DFT results

TiSeTe, atomically thin sheet | DFT (PBEsol) | density of states within about 0.2 eV of the Fermi level: 0.427 states/eV per atom
GeBi2Te4, atomically thin sheet | r2SCAN meta-GGA | hole mass (harmonic mean over directions): 0.677 m_e | mean in-plane Young's modulus of the sheet: 84.36 N/m
zinc-blende InP [F-43m], +2% biaxial strain in the (001) plane, other dimensions held | DFT (PBE) (remark: doubtful: the gap is so narrow that the bands may be crossed or inverted) | theoretical band gap: 0.14 eV; vs observed: InP (F-43m): band gap 1.3 eV (p-type)
TiVCo2Si2 [No. 26], uniaxial [001] strain of -2.4% | PET-OMat-S (machine-learned potential) | energy relative to the unstrained cell: 4.592 meV/atom | uniaxial stress, positive in tension: -4.756 GPa
ClF3 [Cmc21] | DFT-LDA | hole mass (harmonic mean over directions): 2.299 m_e
Pr2MoN2O2 [P-6m2], at 2.5 GPa | DFT (PBE) | density of states within about 0.2 eV of the Fermi level: 1.844 states/eV per atom | largest spin moment on one atom: 1.864 μB
zirconium oxide [No. 12] | DFT (PBEsol) | static dielectric constant: 15.2; vs observed: ZrO2 (phase not stated): static permittivity 25 (gate dielectric)
BaSrTi2O6 [I4mm], -2.4% biaxial strain in the (001) plane | r2SCAN meta-GGA | volume: 12.3 Å³/atom
ordered AlSe0.875S0.125 [No. 156] | PET-MAD-S 1.6+D3(BJ) (machine-learned potential) | bulk modulus: 37 GPa
Sc2CrFeO6 [R3] | RPBE (remark: doubtful: it includes the strain energy of another functional's geometry) | formation energy: -2.51 eV/atom
wurtzite ZnSe [P63mc], -2% biaxial strain in the (0001) plane | Stillinger-Weber (force field) | volume: 22.2 Å³/atom; vs observed: unstrained ZnSe (P63mc): volume 22.39 Å³/atom (diffraction)
NbReS4, atomically thin sheet, biaxial strain ε_∥ = +1.2% | DFT (PBEsol) | hole mass (harmonic mean over directions): 2.088 m_e | energy relative to the unstrained cell: 3.940 meV/atom | mean in-plane stress, positive in tension: 1.925 N/m
HfZrGeO6 [No. 156] | r2SCAN meta-GGA | volume: 10.2 Å³/atom
AuSn2Sb2 [No. 21] | r2SCAN meta-GGA | density of states within about 0.2 eV of the Fermi level: 0.432 states/eV per atom
LuTiSeO6 [P312] | DFT (PBEsol) (remark: doubtful: the average over energy may be far from the value at the Fermi level itself, and can even change the other way) | density of states within about 0.2 eV of the Fermi level: 0.489 states/eV per atom
tin(II) fluoride [No. 92], biaxial ε_∥ = +2%, (110) plane | DFT (PBE) | static dielectric constant: 13.1
GeSi2 [No. 12], uniaxial [100] strain of +1.2% | optB86b-vdW | theoretical band gap: 0.48 eV
ordered W0.5Mo0.5N [No. 25], uniaxial [100] strain of -1.5% | r2SCAN meta-GGA | lattice constant a: 2.817 Å | lattice constant b: 2.885 Å | lattice constant c: 4.980 Å | density: 12.63 g/cm³ | mean distance to the nearest neighbour: 2.169 Å | shortest distance from W to its first shell of neighbours: 2.158 Å
La2ScAlO6 [No. 148] | DFT (PBE) (remark: doubtful) | hole mass (harmonic mean over directions): 1.001 m_e
Mo2SSe2Te [No. 11] | PBE+D3(BJ) | mean electron effective mass: 0.61 m_e
Ge2Sb2S5 [No. 8] | HSE06 hybrid DFT | theoretical band gap: 0.39 eV
NbW3Se8, atomically thin sheet | DFT (PBE) (remark: doubtful: the average over energy may be far from the value at the Fermi level itself, and can even change the other way) | density of states within about 0.2 eV of the Fermi level: 0.420 states/eV per atom
delta-MoN [P63mc], +1% biaxial strain in the (0001) plane | DFT (PBE) | strain normal to the (0001) plane: -0.588 %
c-boron monophosphide, uniaxial [111] strain of -3% | GW (G₀W₀@PBE) | theoretical smallest direct gap: 3.959 eV; vs observed: BP (F-43m): smallest direct gap 4.25 eV (film, photo- and electroreflectance)
FeCoB2 [No. 26], biaxial ε_∥ = -2.4%, (001) plane | DFT (PBEsol) | volume: 7.5 Å³/atom
NbBi [No. 109], biaxial ε_∥ = -0.8%, (001) plane | DFT (PBE) | energy relative to the unstrained cell: 1.829 meV/atom | mean in-plane stress, positive in tension: -1.526 GPa
CsW3O9 [No. 191], uniaxial [0001] strain of -1% | DFT (PBEsol) | volume: 13.9 Å³/atom
WSe3 [P4/ncc], -2% biaxial strain in the (001) plane | GFN1-xTB (tight binding) | hole mass (harmonic mean over directions): 1.133 m_e | energy relative to the unstrained cell: 6.427 meV/atom | mean in-plane stress, positive in tension: -1.950 GPa
Mg2ZnO3 [No. 194] | DFT (PBEsol) | theoretical smallest direct gap: 2.487 eV
TbAs [Fm-3m], -1.5% biaxial strain in the (001) plane | SCAN | net magnetic moment: 3.00 μB/atom
Ge2CO2, sheet, +3% biaxial strain in its plane | PW91 | theoretical band gap: 1.63 eV
TaNbO5 [No. 25] | HSE06@PBE | theoretical smallest direct gap: 4.569 eV